Simulation summary

According to DFT (r2SCAN), Al3 Fe4 Si1 in P4/mmm has a modulus of rigidity (G) of 108 GPa and a modulus of elasticity in tension of 266 GPa. At the r2SCAN+rVV10 level, Ni6Sn2Sb in I4mm shows a modulus of rigidity (G) of 51 GPa and a modulus of elasticity in tension of 137 GPa. At the DFT (r2SCAN) level, ordered Ga0.5Al0.5O in R-3m shows a modulus of rigidity (G) of 133 GPa and a modulus of elasticity in tension of 320 GPa. At the DFT (r2SCAN) level, kagome Fe3Sn2 shows a modulus of rigidity (G) of 42 GPa and a modulus of elasticity in tension of 108 GPa. At the DFT (r2SCAN) level, Ba1 I2 O6 in C2/c shows a modulus of rigidity (G) of 17 GPa and a modulus of elasticity in tension of 41 GPa. At the r2SCAN+D4 level, Ac2 Ga2 Te1 in R-3m shows a modulus of rigidity (G) of 41 GPa and a modulus of elasticity in tension of 99 GPa. At the r2SCAN+rVV10 level, B2 O6 Sc1 Y1 in R-3 shows a modulus of rigidity (G) of 71 GPa and a modulus of elasticity in tension of 185 GPa. At the DFT (r2SCAN) level, Al1 N2 Y3 in P63/mmc shows a modulus of rigidity (G) of 74 GPa and a modulus of elasticity in tension of 181 GPa. At the r2SCAN+rVV10 level, ordered InTe0.5S2.5 in P1 shows a modulus of rigidity (G) of 10 GPa and a modulus of elasticity in tension of 27 GPa. At the r2SCAN+rVV10 level, P1 Se2 Zr2 in R-3m shows a modulus of rigidity (G) of 32 GPa and a modulus of elasticity in tension of 79 GPa. According to DFT (r2SCAN), Ca1 Na1 O6 Ta1 Ti1 in P21 has a modulus of rigidity (G) of 90 GPa and a modulus of elasticity in tension of 224 GPa. According to r2SCAN+rVV10, In3AsSe2S in Pmn21 has a modulus of rigidity (G) of 15 GPa and a modulus of elasticity in tension of 38 GPa. At the DFT (r2SCAN) level, Bi3 O7 Sb1 in P-1 shows a modulus of rigidity (G) of 45 GPa and a modulus of elasticity in tension of 115 GPa. According to DFT (r2SCAN), As1 Pd1 Se1 in P213 has a modulus of rigidity (G) of 40 GPa and a modulus of elasticity in tension of 105 GPa. According to DFT (r2SCAN), In1 Rh1 Sc4 in F-43m has a modulus of rigidity (G) of 37 GPa and a modulus of elasticity in tension of 97 GPa. At the DFT (r2SCAN) level, ErHPo in P-6m2 shows a modulus of rigidity (G) of 51 GPa and a modulus of elasticity in tension of 123 GPa. According to DFT (r2SCAN), Fe2 Pd5 in I4/mmm has a modulus of rigidity (G) of 63 GPa and a modulus of elasticity in tension of 169 GPa. According to DFT (r2SCAN), La2HgO2 in I4/mmm has a modulus of rigidity (G) of 23 GPa and a modulus of elasticity in tension of 61 GPa. At the DFT (r2SCAN) level, Hg3 S2 Se1 in Imm2 shows a modulus of rigidity (G) of 14 GPa and a modulus of elasticity in tension of 39 GPa. At the DFT (r2SCAN) level, Co1 Cr2 Se4 in C2/m shows a modulus of rigidity (G) of 42 GPa and a modulus of elasticity in tension of 103 GPa. According to r2SCAN+rVV10, K2 S2 Te1 in Cmc21 has a modulus of rigidity (G) of 13 GPa and a modulus of elasticity in tension of 33 GPa. At the r2SCAN+D4 level, 1T'-TaTe2 in C2/m shows a modulus of rigidity (G) of 24 GPa and a modulus of elasticity in tension of 59 GPa. At the DFT (r2SCAN) level, Cu4ZrTe4 in I-42m shows a modulus of rigidity (G) of 29 GPa and a modulus of elasticity in tension of 74 GPa. According to DFT (r2SCAN), ordered Ge0.5Si0.5S2 in I-4 has a modulus of rigidity (G) of 19 GPa and a modulus of elasticity in tension of 46 GPa. According to DFT (r2SCAN), As4 Ni4 Zr3 in Immm has a modulus of rigidity (G) of 67 GPa and a modulus of elasticity in tension of 175 GPa. According to r2SCAN+rVV10, Ca2 Gd1 O3 in P-3m1 has a modulus of rigidity (G) of 85 GPa and a modulus of elasticity in tension of 211 GPa. According to r2SCAN+rVV10, Ba1 Bi2 Mg1 in I4/mmm has a modulus of rigidity (G) of 26 GPa and a modulus of elasticity in tension of 62 GPa. At the r2SCAN+rVV10 level, Cu3 Ga1 Te4 in I-42m shows a modulus of rigidity (G) of 15 GPa and a modulus of elasticity in tension of 41 GPa. At the DFT (r2SCAN) level, La3Ga5GeO14 in P321 shows a modulus of rigidity (G) of 51 GPa and a modulus of elasticity in tension of 136 GPa. According to r2SCAN+rVV10, antifluorite Mg2Ge in Fm-3m has a modulus of rigidity (G) of 50 GPa and a modulus of elasticity in tension of 116 GPa. As measured, Mg2Ge (Fm-3m) has a shear modulus of 46.9 GPa (single crystal, isotropic average of measured single-crystal elastic constants). According to DFT (r2SCAN), Ti8O2N3 in R-3m has a modulus of rigidity (G) of 66 GPa and a modulus of elasticity in tension of 180 GPa. According to DFT (r2SCAN), AlF3 in P4/nmm has a modulus of rigidity (G) of 78 GPa and a modulus of elasticity in tension of 191 GPa.